DFT results

Compound & Space group & Case & Method & Remark & Result & experimental value \\
\hline
trigonal ordered AgCl0.5Br0.5 & P3m1 & - & DFT-PBEsol & - & lattice parameter along the a axis 4.267 Å; unit-cell edge length c 6.879 Å & - \\
rhombohedral ordered In0.5Ga0.5Se & R3m & Hg on the Ga site (Hg_Ga), sublattice concentration 1/7 & PBE+D3(BJ) & - & lattice parameter along the a axis 3.933 Å; unit-cell edge length c 24.00 Å; mean dopant-site bond length (CN = 4) 2.725 Å; relative change in volume per atom 0.514 % & - \\
hexagonal HfMoPb2S4 & P-6m2 & - & DFT-PBEsol & - & lattice parameter along the a axis 3.347 Å; unit-cell edge length c 18.14 Å & - \\
tetragonal TiNbCN & I-4m2 & B on the N site (B_N) (next to 4 Nb and 2 Ti), 25% B doping & DFT-PBEsol & - & lattice parameter along the a axis 4.375 Å; unit-cell edge length c 8.721 Å; mean dopant-site bond length (CN = 6) 2.195 Å; relative change in volume per atom 1.966 % & - \\
hexagonal HfWN2 & P-6m2 & - & DFT-PBEsol & - & lattice parameter along the a axis 2.918 Å; unit-cell edge length c 5.850 Å & - \\
cubic VCoSi & F-43m & - & DFT (r2SCAN) & - & lattice parameter along the a axis 5.381 Å; mass density 5.880 g cm⁻³; average nearest-neighbor distance 2.330 Å; minimum interatomic distance 2.330 Å & - \\
rhombohedral Sn2PbSi & R3m & - & DFT-PBEsol & - & lattice parameter along the a axis 4.500 Å; unit-cell edge length c 22.10 Å; mass density 6.075 g cm⁻³; average nearest-neighbor distance 2.677 Å; minimum interatomic distance 2.592 Å & - \\
triclinic MgSi & P-1 & - & DFT-PBEsol & - & lattice parameter along the a axis 4.326 Å; unit-cell edge length b 6.254 Å; unit-cell edge length c 8.887 Å; mass density 2.339 g cm⁻³; average nearest-neighbor distance 2.558 Å; minimum interatomic distance 2.382 Å & - \\
MnP-type NiSi & Pnma & - & DFT-PBEsol & - & lattice parameter along the a axis 5.095 Å; unit-cell edge length b 3.367 Å; unit-cell edge length c 5.502 Å & a = 5.15, b = 3.35, c = 5.6 Å (powder, X-ray diffraction, on the paper's own axes) \\
rhombohedral CsTe2O6 & R-3m & As on the Te site (As_Te) (site 1 of 2), sublattice concentration 1/8 & DFT (r2SCAN) & - & lattice parameter along the a axis 7.245 Å; unit-cell edge length c 17.92 Å; mean dopant-site bond length (CN = 6) 1.879 Å; relative change in volume per atom -3.627 % & - \\
Li3FeF6 & P-31m & - & DFT (LDA) & - & lattice parameter along the a axis 4.751 Å; unit-cell edge length c 4.761 Å & - \\
LaCl3 & - & (0001) film, about 9 Å thick & DFT-PBE & - & lattice parameter along the a axis 7.593 Å; average nearest-neighbor distance 2.813 Å; z_max − z_min of the atomic positions 7.052 Å & - \\
monoclinic SiSe2 & C2/c & - & rev-vdW-DF2 & - & lattice parameter along the a axis 11.12 Å; unit-cell edge length b 5.971 Å; unit-cell edge length c 5.897 Å & - \\
AlB2-type YSi2 & - & - & DFT-PBEsol & - & lattice parameter along the a axis 4.075 Å; unit-cell edge length c 3.885 Å & a = 3.85, c = 4.14 Å (diffraction) \\
trigonal ordered Sn0.2Si0.8C & P3m1 & - & DFT-PBEsol & - & lattice parameter along the a axis 3.175 Å; unit-cell edge length c 13.07 Å & - \\
orthorhombic VWCo2Si2 & Pmc21 & - & DFT-PBEsol & - & lattice parameter along the a axis 3.530 Å; unit-cell edge length b 6.814 Å; unit-cell edge length c 5.972 Å & - \\
cubic Ga4PN3 & P-43m & S on the P site (S_P), sublattice concentration 1/4 & DFT-PBEsol & - & lattice parameter along the a axis 4.740 Å; mean dopant-site bond length (CN = 4) 2.285 Å; relative change in volume per atom -0.136 % & - \\
rhombohedral NbSiC2 & R3m & In on the Si site (In_Si), sublattice concentration 1/7 & DFT-PBEsol & - & lattice parameter along the a axis 3.235 Å; unit-cell edge length c 16.56 Å; mean dopant-site bond length (CN = 4) 2.229 Å; relative change in volume per atom 2.997 % & - \\
Li5CuO2S & P4/mmm & - & DFT-PBE & - & lattice parameter along the a axis 3.841 Å; unit-cell edge length c 7.730 Å & - \\
Hf4ZrN5 & I4/mmm & - & DFT (r2SCAN) & - & lattice parameter along the a axis 3.198 Å; unit-cell edge length c 22.68 Å & - \\
VF4 & - & O on the F site (O_F) (1-fold site) in a sheet, 12.5% O doping & DFT (LDA) & doubtful & lattice parameter along the a axis 4.625 Å; unit-cell edge length b 5.504 Å; z_max − z_min of the atomic positions 3.167 Å; ⟨dNN⟩ at the dopant site 1.582 Å & - \\
triclinic SnSiGeO6 & P1 & - & DFT (r2SCAN) & - & lattice parameter along the a axis 4.881 Å; unit-cell edge length b 5.184 Å; unit-cell edge length c 5.749 Å & - \\
trigonal SrGaAl2Si & P-3m1 & - & DFT (r2SCAN) & - & lattice parameter along the a axis 4.167 Å; unit-cell edge length c 15.45 Å & - \\
cubic ordered CdTe0.25S0.75 & P-43m & P on the S site (P_S), sublattice concentration 1/12 & DFT (r2SCAN) & - & lattice parameter along the a axis 6.049 Å; mean dopant-site bond length (CN = 4) 2.517 Å; relative change in volume per atom -0.098 % & - \\
rhombohedral SbBr3 & R-3 & Cd on the Sb site (Cd_Sb), sublattice concentration 1/8 & r2SCAN+D3(BJ) & - & lattice parameter along the a axis 7.012 Å; unit-cell edge length c 19.00 Å; mean dopant-site bond length (CN = 6) 2.780 Å; relative change in volume per atom -5.191 % & - \\
rhombohedral TiTaCN & R3m & - & DFT (r2SCAN) & - & lattice parameter along the a axis 3.081 Å; unit-cell edge length c 15.18 Å & - \\
orthorhombic HfTiN & Cmmm & O on the N site (O_N) (next to 4 Hf and 2 Ti), sublattice concentration 1/8 & DFT-PBE & - & lattice parameter along the a axis 7.039 Å; unit-cell edge length b 7.548 Å; unit-cell edge length c 3.149 Å; mean dopant-site bond length (CN = 6) 2.213 Å; relative change in volume per atom 0.018 % & - \\
orthorhombic BiPO4 & Cmcm & - & DFT (r2SCAN) & - & lattice parameter along the a axis 6.993 Å; unit-cell edge length b 6.386 Å; unit-cell edge length c 7.185 Å; mass density 6.292 g cm⁻³; average nearest-neighbor distance 1.681 Å; minimum interatomic distance 1.531 Å & BiPO4 (P21/m): density = 6.323 g/cm³ \\
monoclinic CrPAs & C2/m & - & DFT-PBEsol & - & lattice parameter along the a axis 8.427 Å; unit-cell edge length b 3.075 Å; unit-cell edge length c 7.162 Å & - \\
cubic IrSi & P213 & Al on the Ir site (Al_Ir), sublattice concentration 1/16 & DFT-PBEsol & - & lattice parameter along the a axis 4.750 Å; mean dopant-site bond length (CN = 13) 2.732 Å; relative change in volume per atom 1.303 % & - \\
cubic ordered Zn0.75Cd0.25Se & P-43m & Cu on the Cd site (Cu_Cd), sublattice concentration 1/4 & DFT-PBE & - & lattice parameter along the a axis 5.811 Å; mean dopant-site bond length (CN = 4) 2.432 Å; relative change in volume per atom -2.270 % & - \\
2H-AlP & - & - & DFT-PBE & - & lattice parameter along the a axis 3.889 Å; unit-cell edge length c 6.376 Å & - \\